DFT results

Calculations on LaVI₅O₁₆ [No. 14] with BLYP yield a V spin moment of 0.65 μ_B. Calculations on elemental ruthenium (Ru) with vdW-DF-cx yield an isotropic modulus of rigidity of 213 GPa, a Young's modulus (isotropic average) of 530 GPa, an effective isotropic Poisson ratio of 0.243, an elastic modulus C11 of 620 GPa, an elastic modulus C12 of 202 GPa and an elastic modulus C13 of 188 GPa. Experimentally, it has a shear modulus of 190.9 GPa (single crystal, 295 K), a Young's modulus of 411.88 GPa, a Poisson's ratio of 0.25 (hcp), a C11 of 563 GPa (hexagonal, single crystal, 298 K), a C12 of 188 GPa (hexagonal, single crystal, 298 K) and a C13 of 175 GPa (single crystal, 295 K, picosecond acoustics). With PBEsol, we obtain for KCu₄AsS₄ [No. 4] a formation energy per atom of -0.40 eV/atom. With HSE06+D3, we obtain for barium lithium fluoride (LiBaF₃) [No. 221] a static dielectric constant ε_0 of 12.9. Measurements on LiBaF3 (Pm-3m) find a static permittivity of 11.71 (cubic). Calculations on calcium tetraborate (CaB₄O₇) [No. 14] with r2SCAN yield a formation energy per atom of -2.79 eV/atom. In experiments on CaB4O7 (P21/c), the formation enthalpy is -798.8 kcal/mol, or -2.887 eV/atom (single crystal, 298 K). Calculations on zincblende gallium mononitride [No. 216] with r²SCAN+rVV10 yield a calculated E_g of 2.17 eV. Measurements on it find a band gap of 3.3 eV (zincblende, low temperature). With vdW-DF3-opt2, we obtain for titanium(III) nitride (TiN) a formation energy per atom of -1.97 eV/atom. Experimentally, it has a formation enthalpy of -337.86 kJ/mol (298 K). With HSE06, we obtain for MgCu2 [Fd-3m] a formation energy per atom of -0.13 eV/atom. In experiments on it, the formation enthalpy is -33.55 kJ/mol, or -0.1159 eV/atom (calorimetry). Calculations on orthorhombic molybdic anhydride with HSE06 (remark: it relaxed far from the starting structure) yield a unit-cell edge length a of 16.405 angstrom, a unit-cell edge length b of 3.654 angstrom and a c of 3.907 angstrom. Experiment gives it a = 13.867, b = 3.695, c = 3.957 Å (orthorhombic alpha-MoO3, powder, the setting, XRD Rietveld refinement, on the paper's own axes). Calculations on Ti₅Ge₃ [No. 193] with HSEsol yield a Ti spin moment of 0.00 μ_B. Calculations on orthorhombic GeS2 [Fdd2] with PET-OMATPES (a learned potential that was trained on r²SCAN), at its own relaxed structure and not DFT's yield a formation energy per atom of -0.40 eV/atom. In experiments on GeS2 (P21/c), the formation enthalpy is -125 kJ/mol, or -0.431 eV per atom (at 298 K, by fluorine bomb calorimetry). With optB88-vdW, we obtain for alpha-moly disilicide an isotropic modulus of rigidity of 171 GPa, a Young's modulus (isotropic average) of 396 GPa, an effective isotropic Poisson ratio of 0.160, an elastic modulus C11 of 378 GPa, an elastic modulus C12 of 101 GPa and an elastic modulus C13 of 81.8 GPa. Measurements on it find a shear modulus of 164.8 GPa (tetragonal, sample density 5.991 g/cm3, about 96% dense), a Young's modulus of 420 GPa, a Poisson's ratio of 0.167 (tetragonal, sample density 6.041 g/cm3, about 97% dense), a C11 of 417 GPa, a C12 of 104.2 GPa and a C13 of 87.5 GPa (C11b, single crystal, 0 K values). With rev-vdW-DF2, we obtain for bcc elemental potassium a unit-cell edge length a of 5.200 angstrom. Experimentally, it has a = 5.225 Å (bcc, low temperature, samples possibly strained). Calculations on c-trizirconium tetranitride (on the r2SCAN structure) with r²SCAN with its own U and V yield a calculated E_g of 1.63 eV. Experiment gives it a band gap of 1.6 eV (cubic (c-Zr3N4)). With RPBE, we obtain for cerous phosphate (CePO₄) [No. 14] a Ce spin moment of 0.95 μ_B. Calculations on 9R-barium ruthenium trioxide with r²SCAN+rVV10 (remark: the same as without the splitting, since it is a metal in r²SCAN+rVV10) yield a highest zone-center phonon frequency with LO-TO splitting of 643 cm-1. With HSE06, we obtain for Cs₃Nb₂AsSe₁₁ [No. 9] a unit-cell edge length a of 15.495 angstrom, a unit-cell edge length b of 14.363 angstrom, a c of 10.392 angstrom and a ∠(a, c) of 96.67 degrees. Calculations on Sn2Ta2O7 [Fd-3m] with revPBE yield a unit-cell edge length a of 10.778 angstrom. Experimentally, Sn2Ta2O7 (Fd-3m) has a = 10.47 Å (diffraction). With PET-OMAD, Reuss's bound at 300 K, on a structure that the potential relaxed and DFT didn't, we obtain for platinum (Pt) a bulk elastic modulus of 258 GPa. In the lab, it shows a bulk modulus of 278.3 GPa (300 K). Calculations on spinel mercury chromium selenide with r2SCAN yield a characteristic Debye temperature Θ of 240 K. Experiment gives HgCr2Se4 (Fd-3m) a Debye temperature of 540 K (spinel, high temperature range). With LDA, we obtain for cobalt triphosphide (CoP₃) [No. 204] a bulk elastic modulus of 175 GPa. As measured, CoP3 (Im-3) has a bulk modulus of 152 GPa (skutterudite). With revTPSS, we obtain for ZnSO4·7H2O [P212121] an elastic modulus C33 of 32.6 GPa, an elastic modulus C44 of 11.0 GPa and an elastic modulus C66 of 17.8 GPa. Calculations on La₅Si₃ [No. 140] with vdW-DF-cx yield an atomic volume of 26.8 Å³/atom. As measured, La5Si3 (I4/mcm) has a volume of 28.05 Å³/atom (diffraction). With RPBE, we obtain for beta-gallium sesquioxide [No. 12] a static dielectric constant ε_0 of 12.7. Experiment gives Ga2O3 (C2/m) a static permittivity of 10 (approximate).